Computed values

Crystal, Space group, Case, measured, Theory, Remark, ΔEf [eV per atom]
Bi4Sb4S6Te3Se3, Pm, -, -, PBE+D3, -, -0.25
Au3AgIn, P3m1, -, -, PBE+D4, doubtful: it includes the strain energy of another functional's geometry, -0.01
GaAlSiO5, Pc, -, -, r²SCAN, -, -2.81
Hf2N2O, I4/mmm, -, -, PW91, doubtful: it includes the strain energy of another functional's geometry, -2.32
HgZnSeSO8, Pm, -, -, PBE+D3(BJ), doubtful: it includes the strain energy of another functional's geometry, -0.99
Nb2CN, "C2/m, No. 12", -, -, PET-OMat-S (machine-learned potential), -, -0.76
Mo2SSe3, P2/m, "sheet, 1 layer", -, PET-OMat-S+D3(BJ) (machine-learned potential), -, -0.66
IrSi (iridium silicide), "P2_13, No. 198", -, "IrSi (Pnma): formation enthalpy -127.6 kJ/mol, or -0.6612 eV/atom (powder, high-temperature mixing calorimetry)", GGA-PBE, doubtful: it includes the strain energy of another functional's geometry, -0.55
Ti-Cu-Al compound Ti2CuAl, "Pmmm, No. 47", -, -, GGA-PBEsol, doubtful: it includes the strain energy of another functional's geometry, -0.23
Pt2SSe3, P2/m, -, -, LDA, -, -0.37
alpha-Si3N4, P31c, -, "formation enthalpy -828.7 kJ/mol, or -1.227 eV/atom (powder, 298.15 K, fluorine combustion calorimetry)", r²SCAN, doubtful: it includes the strain energy of another functional's geometry, -1.28
Ga4Ta3NbO16 (gallium tantalum niobium oxide), "I-42m, No. 121", -, -, GGA-PBEsol, -, -2.41
ordered W0.5Mo0.5Te2, "C2/m, No. 12", "freestanding sheet, 1 layer", -, PBE+D3(BJ), -, -0.03
YAlSc4In2N8, C2/m, -, -, LDA, -, -1.78
Sr-Ca-La compound Sr3Ca4La, "Im-3m, No. 229", -, -, GGA-PBE, -, 0.03
PbAg2SiS4, "Aem2, No. 39", -, -, MACE-MPA-0 (machine-learned potential), -, -0.30
PtTiSSe3, "C2/m, No. 12", -, -, LAK, doubtful: it includes the strain energy of another functional's geometry, -0.79
Ba4Zn2BiSb3 (barium zinc bismuth antimonide), "Cm, No. 8", -, -, PET-OMAD-S (machine-learned potential), -, -0.84
In6Te3Se2S, "P3m1, No. 156", -, -, PBE+D3, doubtful: it includes the strain energy of another functional's geometry, -0.42
TiW2SnS8 (titanium tungsten tin sulfide), "C2/m, No. 12", -, -, r²SCAN, -, -0.76
PbGeSi, Cm, -, -, LDA, -, 0.28
Ni-Bi compound Ni3Bi4, "C2/m, No. 12", -, -, MACE-MPA-0 (machine-learned potential), -, 0.01
ordered Ta0.5Nb0.5P, "Imm2, No. 44", -, -, optB88-vdW, -, -0.95
WZ InP, -, -, "InP (F-43m): formation enthalpy -75 kJ/mol, or -0.39 eV/atom (298 K, thermochemical tables)", PET-OMAD-S (machine-learned potential), -, -0.20